DFT results

Calculations on Br1 Ca2 Cl1 H2 [P4mm, tetragonal] with optB88-vdW yield a volume of 18 Å³ per atom. As measured, LuSe (Fm-3m) has a volume of 21.67 Å³/atom (diffraction). With PET-OMAD-S (machine-learned potential), we obtain for B1 LuSe a volume of 22 Å³ per atom. In experiments on unstrained Mg2SiO4 (Fd-3m), the volume is 9.36 Å³/atom (diffraction). Calculations on ringwoodite (Mg2SiO4) (ε_[110] = -1.6%, uniaxial) with MACE-MPA-0+D3(BJ) (machine-learned potential) yield a volume of 9 Å³ per atom. As measured, Au (Fm-3m) has a volume of 16.96 Å³/atom (diffraction). Calculations on Au with revPBE yield a volume of 18 Å³ per atom. Calculations on Ni2SeS [P-6m2] (+1% uniaxial strain along [1-100]) with SevenNet-l3i5 (machine-learned potential) yield a volume of 14 Å³ per atom. With r²SCAN, we obtain for Al2 Ni1 Ti1 [Fm-3m, cubic] (remark: doubtful) a volume of 14 Å³ per atom. With GFN1-xTB (tight binding), we obtain for Ge3 Si2 Sn1 [Imm2, orthorhombic] (ε_[010] = -2%, uniaxial) a volume of 24 Å³ per atom. In experiments on NaMnO2 (C2/m), the volume is 10.70 Å³/atom (diffraction). With PBE, we obtain for monoclinic NaMnO2 (remark: not the ground state) a volume of 11 Å³ per atom. With PBEsol, we obtain for Sc2Ga2Al3N7 [Cm] (-1.2% biaxial strain in the (001) plane) a volume of 9 Å³ per atom. Calculations on Al4 Ga4 N7 P1 [Cm, monoclinic] with MACE-MPA-0+D3(BJ) (machine-learned potential) yield a volume of 12 Å³ per atom. Experimentally, SrTiO3 (Pm-3m) has a volume of 11.91 Å³/atom (diffraction). Calculations on cubic SrTiO3 [Pm-3m] with PBEsol yield a volume of 12 Å³ per atom. Measurements on PbZrO3 (Pbam) find a volume of 14.27 Å³/atom (100 K, diffraction). With SevenNet-0 (machine-learned potential), we obtain for PbZrO3 [Pbam] a volume of 15 Å³ per atom. Calculations on Al1 Ga1 N2 [R3m, rhombohedral] with PW91 yield a volume of 11 Å³ per atom. With PET-OMAD-S (machine-learned potential), we obtain for Pb2 Pt3 S1 Te1 [R3m, rhombohedral] (remark: doubtful: it relaxed to a cell whose proportions differ from the given one's by over 8%) a volume of 22 Å³ per atom. Calculations on Cl3 Cs1 Li2 [Cmcm, orthorhombic] with PBEsol yield a volume of 26 Å³ per atom. With PBEsol, we obtain for GaAlAs2 [P3m1] a volume of 23 Å³ per atom. With revPBE+D3(BJ), we obtain for cubic perovskite KPbBr3 [Pm-3m, cubic] a volume of 41 Å³ per atom. Calculations on Al2 Ga2 Sr1 [P-3m1, trigonal] with PBE (remark: doubtful: the k-mesh, or the interpolation on it, may be too coarse) yield a volume of 25 Å³ per atom. When ZrO2 (P21/c) is measured, the volume is 11.72 Å³/atom (diffraction). Calculations on ZrO2 [Pnma] with PBE yield a volume of 15 Å³ per atom. Calculations on Bi1 Ru1 Zr1 [P-62m, hexagonal] (external pressure of 2 GPa) with PBEsol yield a volume of 19 Å³ per atom. Calculations on Ca5 O1 Se4 [I4/mmm, tetragonal] with PBEsol yield a volume of 23 Å³ per atom. Experiment gives K1 O3 Ta1 (Pm-3m) a volume of 12.69 Å³/atom (298 K, diffraction). Calculations on K1 O3 Ta1 [Cmcm, orthorhombic] with PBEsol yield a volume of 20 Å³ per atom. When Cu1 S1 (P63/mmc) is measured, the volume is 16.96 Å³/atom (295 K, diffraction). Calculations on Cu1 S1 [F-43m, cubic] with SevenNet-l3i5 (machine-learned potential) yield a volume of 18 Å³ per atom. Experiment gives unstrained CdS (F-43m) a volume of 24.81 Å³/atom (diffraction). Calculations on zinc-blende CdS [F-43m, cubic] (ε_biax = -1% in the (110) plane) with Stillinger-Weber (force field) yield a volume of 24 Å³ per atom.